- C4H12F4O2S2Ge2 (space group P-1, no. 2), P = 4.5 GPa: r2SCAN meta-GGA calculated smallest direct gap 4.428 eV
- Y2Ru3Cu (space group R-3m, no. 166), +1.2% biaxial strain parallel to (0001): r2SCAN meta-GGA volume 17.6 Å³/atom
- wurtzite GaP (space group P63mc), +3.38% shear strain between [1-100] and [11-20]: GGA-PBEsol mean electron effective mass 0.33 m_e; vs experiment: unstrained GaP (F-43m): electron mass = 0.254 m_e
- TiNbSn2As2 (space group P4mm, no. 99): GGA-PBEsol bulk modulus 115 GPa
- rock-salt CaO (space group Fm-3m, no. 225), -3.6% biaxial strain parallel to (110): r2SCAN meta-GGA hole mass (harmonic mean over directions) 0.874 m_e, energy relative to the unstrained cell 30.02 meV/atom, mean in-plane stress, positive in tension -10.16 GPa
- Mn3WO6 (space group R-3, no. 148), -1.5% axial strain in the [11-20] direction: GGA-PBEsol (remark: not the ground state; doubtful: the gap is so narrow that the bands may be inverted) hole mass (harmonic mean over directions) 1.812 m_e
- Cu2ZnSiS3Te (space group Amm2, no. 38), Cm site ordering, fraction of unlike pairs = 42%: GGA-PBEsol hole mass (harmonic mean over directions) 0.721 m_e, energy relative to the Cm order with 50% unlike pairs 9.981 meV/atom
- NiSi2 (space group C2/m), on the lattice of PtSi2: GGA-PBEsol density of states within about 0.2 eV of the Fermi level 0.329 states/eV per atom
- AlSn (space group P-6m2, no. 187), keeping the InSn lattice: r2SCAN meta-GGA density of states within about 0.2 eV of the Fermi level 0.482 states/eV per atom
- PdRh3Ni4As2P2 (space group Amm2, no. 38): SevenNet-l3i5 (machine-learned potential) volume 12.9 Å³/atom
- Hf2CN4 (space group P-3m1, no. 164), +1% biaxial strain parallel to (0001): HSE06 hybrid DFT mean electron effective mass 0.89 m_e
- MnSi (space group Pm-3m): r2SCAN meta-GGA volume 10.6 Å³/atom; vs experiment: MnSi (P213): volume = 11.84 Å³/atom (diffraction)
- Sc2PdAg (space group Fm-3m, no. 225): WC density of states within about 0.2 eV of the Fermi level 0.812 states/eV per atom, mean Fermi velocity 4.616 10⁵ m/s, shear modulus (Hill average) 34.93 GPa, Young's modulus (Hill average) 94.99 GPa, elastic constant C11 144.7 GPa, elastic constant C12 96.75 GPa
- C5RuSe5 (space group C2/c), at 8 GPa: rVV10 mean electron effective mass 0.63 m_e
- Sr2Fe3O3S2 (space group Pbam, no. 55): PET-OMat-S (machine-learned potential) (remark: doubtful: it relaxed to a cell whose proportions differ from the given one's by over 8%) bulk modulus 79 GPa
- Ti4N (space group Cmce, no. 64): MACE-MPA-0 (machine-learned potential) formation energy -0.78 eV/atom
- Ta5W3 (space group R32, no. 155), +2% strain along [0001], no Poisson relaxation: r²SCAN+rVV10 calculated band gap 0.00 eV
- BaSrAg2BiSb (space group Imm2, no. 44): GGA-PBEsol density of states within about 0.4 eV of the Fermi level 0.133 states/eV per atom
- Zr4CoPt3Ge4 (space group Pm): GGA-PBEsol volume 16.4 Å³/atom
- Lu2SbBi (space group R-3m, no. 166): PBEsol+SOC density of states within about 0.2 eV of the Fermi level 0.169 states/eV per atom
- Sr2AgAl (space group P21/m, no. 11): PET-OMat-S (machine-learned potential) (remark: doubtful: it relaxed to a cell whose proportions differ from the given one's by over 8%) lowest optical phonon at the zone centre (negative if imaginary) 51.74 cm⁻¹
- Ba2CdBr6 (space group P-31m, no. 162): HSEsol calculated smallest direct gap 4.204 eV
- Mo2SnS2Se4 (space group P3m1, no. 156): DFT-LDA volume 20.7 Å³/atom
- Hf3SSe2Te3 (space group P3m1, no. 156), +1.6% biaxial strain parallel to (0001): HSE06 hybrid DFT calculated band gap 0.00 eV
- Ru5Al2 (space group R-3m, no. 166): GGA-PBEsol net magnetic moment 0.24 μB/atom
- In5PAs3Sb (space group Imm2, no. 44): r²SCAN+rVV10 volume 28.8 Å³/atom
- AsSb (space group P21/m): r²SCAN+rVV10 formation energy 0.08 eV/atom
- Al5AgSeS7 (space group R3m, no. 160): PET-OMat-S (machine-learned potential) shear modulus (Hill average) 30.69 GPa, Young's modulus (Hill average) 81.39 GPa, elastic constant C11 134.5 GPa, elastic constant C12 60.24 GPa, elastic constant C13 42.52 GPa, elastic constant C33 142.0 GPa
- Nb3W5 (space group Im-3m, no. 229): MACE-MPA-0 (machine-learned potential) formation energy -0.05 eV/atom
- Cs4Au2AsP (space group Amm2): DD-RSH-CAM calculated smallest direct gap 1.811 eV
- V5TaSiC3 (space group P3m1): GGA-PBEsol reflectance at 589 nm 54.01 %, refractive index at 589 nm 3.209, extinction coefficient at 589 nm 3.193, refractive index at 193 nm 1.667, extinction coefficient at 193 nm 2.559
- Hf2FeIn (space group P4/mmm, no. 123): HSE12 net magnetic moment 0.21 μB/atom